Calculated properties

crystal & space group & theory & remark & result & measured \\
\hline
SrCaLaI7 & C2/m & HSE06 & - & calculated band gap 3.38 eV & - \\
YFeO3 & P63cm & r2SCAN+U & - & volume 12.5 Å³ per atom & YFeO3 (Pnma): volume = 11.19 Å³/atom (diffraction) \\
thortveitite-type Er2Si2O7 & - & PBE & 4f moments left out & net moment 0.00 μB per atom & - \\
BaYFe4O7 & C2 & r2SCAN+U & - & calculated least direct gap 1.30 eV & - \\